Computed values

Measurements on CoNi3 (alloy, Fm-3m) find an ordered moment of 1.9 μB (for Co, neutron diffuse scattering). At the HSE06 level, CoNi3 (P-6m2, No. 187) (remark: doubtful: the cells may be in different spin or electronic states, so their differences needn't come from the stated change) shows a DOS within ~0.2 eV of E_F of 0.465 states/eV per atom, a spin polarization ratio near the Fermi energy of -57.62 % and a largest on-site spin moment of 2.123 μ_B.

According to OFR2, TaNb2W3 (P4/mmm, No. 123) has a DOS within ~0.2 eV of E_F of 0.716 states/eV per atom.

At the vdW-DF3-opt1 level, CaPdIn2(001) (Cmcm, No. 63) (7.7 Å thick) (remark: doubtful) shows a DOS within ~0.2 eV of E_F of 0.636 states/eV per atom.

According to TM, Mg4RhNi (I422) (remark: doubtful) has a DOS within ~0.2 eV of E_F of 0.486 states/eV per atom.

At the LDA level, Y2PTe(11-20) (P6_3/mmc, No. 194) (8.1 Å thick) shows a DOS within ~0.2 eV of E_F of 0.516 states/eV per atom.

At the HSE06 level, TiRh5Zn2(100) (I4/mmm, No. 139) (5.9 Å thick) shows a DOS within ~0.2 eV of E_F of 0.711 states/eV per atom.

According to r2SCAN, the (110) surface of TiIr2In (P4/mmm) (10.5 Å film) has a DOS within ~0.2 eV of E_F of 0.558 states/eV per atom.

At the LDA level, the (110) surface of Ta2AuAl (P4/mmm) (6.0 Å film) shows a DOS within ~0.2 eV of E_F of 0.976 states/eV per atom.

At the PBEsol level, Ru(110) (Fm-3m, No. 225) (8.0 Å thick) shows a DOS within ~0.2 eV of E_F of 1.201 states/eV per atom.

At the PBEsol level, K3Sb2(110) (C2/c, No. 15) (19.3 Å thick) shows a DOS within ~0.2 eV of E_F of 0.487 states/eV per atom.

According to r2SCAN, SrPt2GaAl(100) (I-4m2, No. 119) (6.3 Å thick) has a DOS within ~0.2 eV of E_F of 0.431 states/eV per atom.

At the r²SCAN+rVV10 level, WCo2Pt(100) (I-4m2, No. 119) (9.1 Å thick) shows a DOS within ~0.2 eV of E_F of 0.783 states/eV per atom, a spin polarization ratio near the Fermi energy of -11.71 % and a largest on-site spin moment of 1.944 μ_B.

At the vdW-DF2 level, a slab cut parallel to the (100) plane of Au2Ag12In5 (roughly 13 angstroms thick, using the ordered phase's crystallographic axes) shows a DOS within ~0.2 eV of E_F of 0.333 states/eV per atom.

At the HSE06 level, CoAuAgSn2 (P3m1) shows a DOS within ~0.2 eV of E_F of 0.339 states/eV per atom, a spin polarization ratio near the Fermi energy of -17.72 % and a largest on-site spin moment of 1.434 μ_B.

At the r2SCAN level, a slab cut parallel to the (110) plane of CoGaGe (~10 Å thick, indexed on the ordered crystal's axes, outermost Co replaced by Ni) shows a DOS within ~0.2 eV of E_F of 0.594 states/eV per atom.

At the HISS level, TiCoNi4Al4(010) (Cm, No. 8) (4.1 Å thick) shows a DOS within ~0.2 eV of E_F of 0.407 states/eV per atom.

According to WC, AgIn4 (I4/m, No. 87) has a DOS within ~0.2 eV of E_F of 0.449 states/eV per atom.

At the PBEsol level, a (10-10) film of MgIr2Sn2 (about 12 Å thick (on the ordered crystal's own axes), with Co for the outermost Ir) shows a DOS within ~0.2 eV of E_F of 0.677 states/eV per atom, a spin polarization ratio near the Fermi energy of -24.54 % and a largest on-site spin moment of 0.993 μ_B.

According to HSE06, the (311) surface of Pt3Al (Pm-3m) (5.8 Å film) has a DOS within ~0.2 eV of E_F of 0.465 states/eV per atom.

According to LDA, the (110) surface of AgCu7 (P4/mmm) (3.7 Å film) has a DOS within ~0.2 eV of E_F of 0.293 states/eV per atom.

According to BEEF-vdW, FeRh5Ga4(110) (P4/mmm, No. 123) (6.3 Å thick) has a DOS within ~0.2 eV of E_F of 0.567 states/eV per atom, a spin polarization ratio near the Fermi energy of -20.56 % and a largest on-site spin moment of 3.220 μ_B.

According to r²SCAN+SOC, Hf2GaN(10-10) (P6_3/mmc, No. 194) (13.8 Å thick) has a DOS within ~0.2 eV of E_F of 0.475 states/eV per atom.

According to r²SCAN+SOC, HfTi4N4(001) (I4/m, No. 87) (6.3 Å thick) has a DOS within ~0.2 eV of E_F of 0.368 states/eV per atom.

At the HSEsol level, SrIrNiZn(11-20) (R3m, No. 160) (6.3 Å thick) shows a DOS within ~0.2 eV of E_F of 0.431 states/eV per atom.

According to LDA, L12 Fe3Ni (Pm-3m) has a DOS within ~0.2 eV of E_F of 1.323 states/eV per atom, a spin polarization ratio near the Fermi energy of -20.80 % and a largest on-site spin moment of 2.351 μ_B.

According to PBEsol+SOC, TiVZn4 (P4/mmm, No. 123) has a DOS within ~0.2 eV of E_F of 0.569 states/eV per atom.

According to r2SCAN, Y3Pd2(100) (P4/mbm, No. 127) (3.8 Å thick) has a DOS within ~0.2 eV of E_F of 1.063 states/eV per atom.

According to r2SCAN, the (010) surface of Ta4W3 (Cm) (8.0 Å film) has a DOS within ~0.2 eV of E_F of 0.787 states/eV per atom.

At the r²SCAN+SOC level, Ni3Sn-type La3Al(0001) (5.4 Å thick) shows a DOS within ~0.2 eV of E_F of 1.253 states/eV per atom.

According to SOGGA, Sr4ZnIn3(110) (P4/mmm, No. 123) (5.6 Å thick) (remark: doubtful) has a DOS within ~0.2 eV of E_F of 0.809 states/eV per atom.

According to r²SCAN+SOC, the (110) surface of Y2ZnIn (Fm-3m) (12.8 Å film) (remark: doubtful) has a DOS within ~0.2 eV of E_F of 0.943 states/eV per atom.

According to HSE06, the (100) surface of Pd3InSn (C2/m) (9.7 Å film) (remark: doubtful) has a DOS within ~0.2 eV of E_F of 0.335 states/eV per atom.